CdHgZn2Se4 (Cm), +2% uniaxial strain along [100] / r²SCAN / frequency of the lowest Γ-point optical mode (negative values denote imaginary frequencies): 23.81 cm^-1
monoclinic ThAg2K2S4 (No. 12), -1.6% [100] uniaxial strain / r²SCAN / energy difference ΔE with respect to the unstrained lattice: 1.441 meV/atom / uniaxial normal stress (compression negative): -1.140 GPa
TiNbSi2 (Immm) / MACE-MPA-0 (machine-learned potential) / atomic volume: 15.2 Å3/atom
tetragonal LiCsS (No. 129) / TASK (remark: doubtful) / hole effective mass m_h* harmonically averaged over directions: 1.476 m_e
rhombohedral AlCdSbSe (No. 160), ε_biax = -3% in the (0001) plane, all other strains zero / HSE / computed bandgap energy: 1.28 eV
rhombohedral AlZr2C (No. 160), fixed Ti2AlC cell / HSE (remark: without LO-TO splitting) / ω_max(Γ): 717 cm^-1
orthorhombic Ga5InNPSb4 (No. 25) / MACE-MPA-0 (machine-learned potential) / formation enthalpy: -0.13 eV/atom
hexagonal molybdenum dinitride (MoN2) (No. 194) / PET-OMat-S+D3(BJ) (machine-learned potential) / atomic volume: 9.4 Å3/atom
chalcopyrite CuGaS2 (I-42d), -0.75% biaxial strain in the (001) plane / GW (G₀W₀@HSE06) / computed smallest valence-to-conduction band gap at the same k-point: 2.137 eV [expt.: unstrained CuGaS2 (chalcopyrite, I-42d): band gap 2.4 eV]
In2Ga2AsSb3 (P3m1) / r²SCAN / formation enthalpy: -0.20 eV/atom
orthorhombic CuSrBaLiO4 (No. 47) / r²SCAN / hole effective mass m_h* harmonically averaged over directions: 1.097 m_e / highest zone-center phonon frequency of the computed cell: 566.7 cm^-1 / energy of mixing ΔE_mix (reference states: LiSr2CuO4 and LiBa2CuO4, both in space group P4/mmm): 14.21 meV/atom
FeCo2Ge (P4/mmm) / AM05 / atomic volume: 11.3 Å3/atom
orthorhombic ordered PbS0.25Se0.75 (No. 47) / r²SCAN (remark: without LO-TO splitting) / ω_max(Γ): 180 cm^-1
famatinite In0.25Ga0.75As, under 1.5 GPa pressure / r²SCAN / atomic volume: 23.6 Å3/atom
tetragonal Sn4CdSe5 (No. 87) / HSE / computed smallest valence-to-conduction band gap at the same k-point: 0.390 eV
tetragonal Ir2MoTa (No. 119) / r²SCAN / formation enthalpy: -0.36 eV/atom